{"formula": "La4CoPdN4", "sg": "Cmmm", "xc": "GGA-PBEsol", "magnetization M [μB per atom]": 0.15}
{"formula": "Ba6FeCoC8", "sg": "P-1", "xc": "r2SCAN meta-GGA", "magnetization M [μB per atom]": 0.10}
{"formula": "Gd3S2F4", "sg": "I4/mmm", "case": "[001] axis strained by +3%, remaining dimensions unchanged", "xc": "HSEsol", "magnetization M [μB per atom]": 2.34}
{"formula": "Y2TiMoCSi2", "sg": "Cm", "case": "Cm order with 33% unlike pairs", "xc": "r2SCAN meta-GGA", "magnetization M [μB per atom]": 0.12}
{"formula": "Ba2CoB2O6", "sg": "R-3m", "case": "ε_biax = +3.6% in the (0001) plane, all other strains zero", "xc": "r2SCAN meta-GGA", "magnetization M [μB per atom]": 0.27}
{"formula": "Ba2FePbO6", "sg": "Fm-3m", "case": "at p = 6 GPa", "xc": "r2SCAN meta-GGA", "remark": "not the ground state", "magnetization M [μB per atom]": 0.40}
{"formula": "Mn3Co4Ga", "sg": "P4/mmm", "xc": "WC", "magnetization M [μB per atom]": 1.50}
{"formula": "Fe3Si", "sg": "Fm-3m", "case": "[111] axis strained by -4.5%, remaining dimensions unchanged", "xc": "HSE06 hybrid DFT", "magnetization M [μB per atom]": 1.98, "experiment": "unstrained Fe3Si (DO3, Fm-3m): saturation moment per atom = 1.2 μB (extrapolated to 0 K)"}
{"formula": "TiTe3", "sg": "P4/mmm", "case": "(110) in-plane biaxial strain of +2%", "xc": "BLYP", "magnetization M [μB per atom]": 0.46}
{"formula": "HfZr2VN4", "sg": "C2", "case": "AFM, alternating (110) planes", "xc": "HISS", "magnetization M [μB per atom]": 0.00}
{"formula": "CaMnPH", "sg": "P6_3mc", "case": "constrained to the CaZnPH lattice", "xc": "r2SCAN meta-GGA", "magnetization M [μB per atom]": 1.23}
{"formula": "Cr2CdC", "sg": "Cm", "case": "parallel (FM) spin order", "xc": "rVV10", "remark": "doubtful", "magnetization M [μB per atom]": 0.03}
{"formula": "KCrSe2", "sg": "R-3m", "xc": "GGA-PBEsol", "magnetization M [μB per atom]": 0.75, "experiment": "saturation moment per atom = 0.6825 μB (in a saturating field, 2 K, vibrating-sample magnetometry)"}
{"formula": "Ca2RuO4", "sg": "Cmce", "case": "at p = 12 GPa", "xc": "GGA-PBEsol", "magnetization M [μB per atom]": 0.14}
{"formula": "Eu2BiSb2", "sg": "Immm", "case": "[010] axis strained by +2%, remaining dimensions unchanged", "xc": "GGA-PBEsol", "magnetization M [μB per atom]": 2.71}
{"formula": "Co2Ag2Cu3", "sg": "Cm", "xc": "HSEsol", "magnetization M [μB per atom]": 0.59}